{"compound": "Ga3Mo", "space_group": "Pm-3m", "method": "HSE06", "volume [Å³/atom]": 15}
{"compound": "Zn2MgO3", "space_group": "Pmn2_1", "method": "PET-MAD-S 1.6 (machine-learned potential)", "volume [Å³/atom]": 12}
{"compound": "Hf4CF3", "space_group": "Pm-3m", "method": "PBEsol", "volume [Å³/atom]": 13}
{"compound": "NiTe5", "space_group": "Cmmm", "system": "at 1.5 GPa", "method": "rVV10", "volume [Å³/atom]": 29}
{"compound": "indium(I) sulfide (In2S)", "space_group": "R-3m", "method": "PET-MAD-S 1.6 (machine-learned potential)", "volume [Å³/atom]": 26}
{"compound": "Bi3SbO2Te4", "space_group": "Cm", "method": "MACE-MPA-0+D3(BJ) (machine-learned potential)", "volume [Å³/atom]": 28}
{"compound": "Pb3Ge2Si", "space_group": "P3m1", "method": "PBEsol+D3(BJ)", "volume [Å³/atom]": 30}
{"compound": "V2ZnTe4", "space_group": "C2/m", "method": "r2SCAN", "volume [Å³/atom]": 25}
{"compound": "LuMoO4Br", "space_group": "P-1", "system": "+0.8% uniaxial strain along [001]", "method": "r2SCAN", "volume [Å³/atom]": 17}
{"compound": "InAu2Sb", "space_group": "R-3m", "system": "+1.6% uniaxial strain along [1-100]", "method": "PET-OMat-S (machine-learned potential)", "remark": "doubtful: it relaxed to a cell whose proportions differ from the given one's by over 8%", "volume [Å³/atom]": 24}
{"compound": "AuCuZr8Hf2", "space_group": "I4/mmm", "method": "HSE06", "volume [Å³/atom]": 22}
{"compound": "sodium ozonide (NaO3)", "space_group": "P2_1", "system": "under 20 GPa", "method": "HISS", "remark": "doubtful: the cell's symmetry or starting geometry may have kept it from a lower structure", "volume [Å³/atom]": 9, "observed": "NaO3 (Imm2) at ambient pressure: volume 13.33 Å³/atom (diffraction)"}